Simulation summary

Crystal, Symmetry, System, Theory, Result, observed
CuP2, P21/c, on the r2SCAN structure, mTASK, calculated least direct gap 1.34 eV, -
α-FeP4, P21/c, -, r2SCANh, calculated band gap 2.0 eV, "band gap 0.32 eV (monoclinic, 300 K, thermal gap, twice the resistivity activation energy, resistivity vs temperature)"
hexagonal InO3Y, "P63cm, no. 185", -, PBE+D3, static permittivity 14, "static permittivity 10 (295 K, impedance spectroscopy)"
Magnéli phase O7V4, -, at the r2SCAN+U geometry, r2SCAN with its own U and V, spin moment of V 1.52 μB, -
spinel FeCr2S4, Fd-3m, -, optB86b-vdW, longitudinal speed of sound 5.84 km/s; transverse speed of sound 3.12 km/s; Debye temperature 403 K, "Debye temperature 250 K (cubic spinel, Moessbauer Debye temperature, Moessbauer spectroscopy)"
cubic vacancy-ordered double perovskite I6Rb2Te, -, -, revPBE, energy of formation -0.8 eV/atom, -
BeI2, "I41/acd, no. 142", -, r2SCAN meta-GGA, volume 36 Å³/atom, volume 33.01 Å³/atom (diffraction)
B2 OsTi, "Pm-3m, no. 221", -, SCAN, energy of formation -0.9 eV/atom, -